DFT results

Within HSE06, CaIrGeSn (Cmc21) (at 2 GPa) is found to have a DOS within ~0.2 eV of EF of 0.276 states/eV per atom. CeNF (R-3m) (+5.4% shear strain between [1-100] and [0001]) was studied in HSE06, where its average nearest-neighbor distance ⟨dNN⟩ equals 2.306 Å, its smallest first-neighbour distance of fluorine equals 2.484 Å and its distance from F to its farthest first-shell neighbor equals 2.862 Å. Within HSE06+D3, C2H6Mg (P21/c) is found to have a ⟨dNN⟩ (Mg site, 2-fold coordination) of 2.187 Å. Within HSE06, KSbF6 (R-3) is found to have a θD from the mean sound velocity of 153.4 K. Cu10AlIn (P-62m) (-1% (0001) biaxial strain) was studied in PET-OMat-S (machine-learned potential), where its atomic volume equals 12.7 A^3/atom. Within HSE06+D3(BJ), InGa2Sb3As6 (P3m1) (remark: doubtful: it includes the strain energy of another functional's geometry) is found to have a formation energy per atom of 0.05 eV/atom. Pb4SnSe5 (R-3m) was studied in WC, where its theoretical band gap Eg equals 0.19 eV. Within PBEsol, Co5Al (P4/mmm) is found to have a lowest q = 0 optical phonon frequency ν_opt (minus sign if imaginary) of 126.9 cm⁻¹. C51H33Cl3O4S4 (P1) (at 2 GPa) was studied in r2SCAN+D3(BJ) (remark: doubtful: the cell isn't fully relaxed), where its hole effective mass mh* harmonically averaged over directions equals 3.827 m₀. C18H12CuS12 (P-1) was studied in optB86b-vdW, where its DOS within ~0.4 eV of EF equals 0.139 states/eV per atom. TiRhCoCd (I-4m2) (in the unit cell of TiRhCoIn) was studied in HSE06, where its DOS within ~0.4 eV of EF equals 0.203 states/eV per atom. Within EAM (force field), Pt5Cu7 (Cm) is found to have a lowest q = 0 optical phonon frequency ν_opt (minus sign if imaginary) of 83.85 cm⁻¹. Experiment gives Cr2O3 (R-3c) an ordered moment of 2.8 μB (for Cr, 4.2 K). Cr2O3 (Immm) (spiral order, spins rotating in 120° steps) was studied in HSE06, where its highest spin moment of any atom equals 2.418 Bohr magnetons and its total energy with respect to the solution started from parallel spins equals -26.37 meV per Cr atom. Within r2SCAN+D3(BJ), TlGaSeTe (P-6m2) is found to have an atomic volume of 30.3 A^3/atom. Experiment gives unstrained CdSnAs2 (I-42d) a band gap of 0.26 eV. CdSnAs2 (Ama2) (+0.75% (001) biaxial strain) was studied in HSE06, where its theoretical band gap Eg equals 0.00 eV. Within PBEsol, RbLiPb2S3 (Cm) is found to have a mass per unit volume of 4.639 g/cm³, an average nearest-neighbor distance ⟨dNN⟩ of 2.603 Å, an a of 13.75 Å, a cell length b of 4.219 Å, a cell parameter along the c axis of 7.628 Å and a ∠(a, c) of the conventional cell of 102.6 deg.